Computed values

| compound | space group | case | functional | remark | result | expt. |
|---|---|---|---|---|---|---|
| rock-salt SnSe | Fm-3m | (110) surface, 8.4 Å film | hybrid DFT (HSE06) | - | computed min. direct gap 1.150 eV | bulk SnSe (orthorhombic (GeS-type, Pnma)): smallest direct gap = 1.07 eV (single crystal, 20 K, photoreflectance) |
| GeMoSi₃W | Cm | arsenic substituting for germanium, 25% As | optB88-vdW | - | DOS near EF (about ±0.4 eV) 0.184 states/eV per atom | - |
| SiGeO4 | P21 | - | DFT (PBE) | - | volume per atom 16.1 Å³ per atom | - |
| body-centered cubic molybdenum | - | (110) face, 11.1 Å film | DFT (PBEsol) | - | DOS near EF (about ±0.2 eV) 0.792 states/eV per atom | - |
| cubic cadmium(II) selenide | F-43m | neutral vacancy on the cadmium sublattice, 32-atom cell, Se-rich | DFT (PBE) | - | formation energy E_f 2.10 eV | - |
| In3Ga2As5 | Imm2 | - | DFT (PBEsol) | - | ΔEf -0.23 eV/atom | - |
| orthorhombic germanium(II) selenide | - | two-dimensional crystal, 2 layers | DFT-LDA | - | E_vac − E_CBM 3.79 eV | GeSe (Pnma): electron affinity = 4.27 eV (ionisation energy less the band gap) |
| Li (elemental lithium) | - | (110)-oriented film, about 11 Å thick | WC | - | computed VBM–CBM gap 0.00 eV | - |
| Ag₂S (disilver sulfide) | P4₃2₁2 | - | PET-MAD-S 1.6 (machine-learned potential) | - | ΔEf -0.12 eV/atom | Ag2S (α orthorhombic, P21/c): formation enthalpy = -0.1126 eV/atom (298.15 K) |
| GeSn | F-43m | (110) face, 8.7 Å film, hydrogen-capped | hybrid DFT (HSE06) | - | E_vac − E_CBM 3.44 eV | - |
| krutaite (copper diselenide) | - | - | DFT (r2SCAN) | - | DOS near EF (about ±0.4 eV) 0.557 states/eV per atom | - |
| CuP₂Sc | P4/nmm | (100) face, 5.4 Å film | DFT (PBE) | - | mean distance to the closest neighbouring atom 2.445 angstrom; height difference between the highest and lowest nuclei in the film 4.009 angstrom; minimum distance between any two atoms 2.252 angstrom | - |
| MnFeCoNi | Pmm2 | (110) surface, 4.0 Å film | DFT-LDA | doubtful: it includes the strain energy of another functional's geometry | γ_surf 2.78 J/m^2 | - |
| GeNiPdSi | Pmn2₁ | (100) face, 5.2 Å film | rSCAN | - | DOS near EF (about ±0.2 eV) 0.417 states/eV per atom | - |
| 1T-stannic selenide | - | two-dimensional crystal, 1 layer | PBE+D3(BJ) | - | cleavage energy 0.36 J/m^2 | - |
| 2H-SnS2 | P-3m1 | sheet, 1 layer | PBE+D3 | - | E_vac − E_CBM 5.23 eV | SnS2 (P-3m1): electron affinity = 4.16 eV (single crystal, 300 K, slight surface contamination, possible band bending, XPS and IPES) |
| BaSrTe₆Ti₂ | P-6m2 | - | DFT (r2SCAN) | - | ΔEf -1.19 eV/atom | - |
| Mo₂P₄TaW | Amm2 | - | DFT (PBE) | - | DOS near EF (about ±0.4 eV) 0.451 states/eV per atom | - |
| CdI2-type hafnium(IV) sulfide | - | two-dimensional crystal, 2 layers | PBE0@PBE | - | E_vac − E_CBM 4.44 eV | - |
| YCl (yttrium monochloride) | R-3m | two-dimensional crystal, 3 layers | DFT-LDA | - | DOS near EF (about ±0.2 eV) 1.502 states/eV per atom | - |
| LiNaO₆Ta₂ | R3 | tungsten substituting for tantalum (site 2 of 2), 1 in 8 | DFT (PBE) | doubtful: it includes the strain energy of another functional's geometry | substitutional energy 3.28 eV | - |
| HfSe₄Zr | R-3m | (11-20) face, 5.0 Å film | DFT (PBEsol) | - | γ_surf 0.03 J/m^2 | - |
| As₂Co₂Sr | I4/mmm | neutral vacancy on the arsenic sublattice, 25-atom cell, from the pure elements | MACE-MPA-0 (machine-learned potential) | - | formation energy E_f 2.87 eV | - |
| FH₂La | P6/mmm | - | HSE03 | - | computed largest energy gap near the Fermi level 3.108 eV; computed energy separation between the highest filled and lowest empty states 3.108 eV | - |
| CsAlBr₄ (cesium aluminum bromide) | Pnma | (100) face, 12.6 Å film | DFT-LDA | - | E_vac − E_CBM 2.88 eV | - |
| CsCl-type AuZn | - | (110) face, 13.5 Å film | DFT (PBE) | - | γ_surf 0.74 J/m^2 | - |
| 3R-gallium monoselenide | - | two-dimensional crystal, 3 layers | rev-vdW-DF2 | doubtful | E_vac − E_CBM 4.32 eV | GaSe (phase not stated): electron affinity = 3.35 eV |
| Cd₆S₃Se₂Te | Cm | - | PBE+D3(BJ) | - | energy of mixing ΔE_mix (reference states: Cd₃S₂Se and Cd₃Te₂Se, both in space group Cm) 9.367 meV atom⁻¹ | - |
| Na₃O₃Sb | I-43m | neutral vacancy on the antimony sublattice, 28-atom cell | DFT (PBEsol) | - | total spin moment per cell 3 μ_B; max. atomic spin moment ms 0.577 μ_B | - |
| Ca2TiSnO6 | I4/m | - | rigid-ion Morse (force field) | doubtful: the cell and its end members may not have kept one structure | energy of mixing ΔE_mix (reference states: CaTiO₃ and CaSnO₃, both in space group I4/mcm) 0.922 meV atom⁻¹ | - |
| 1T-titanium(IV) selenide | - | neutral vacancy on the titanium sublattice, 27-atom cell | r²SCAN+D3(BJ)-ATM | - | DOS near EF (about ±0.4 eV) 0.354 states/eV per atom | - |
| Ge₃Se₂Sn₂Te₃ | Cm | (010) face, 6.3 Å film | DFT (PBE) | - | E_vac − E_CBM 4.19 eV | - |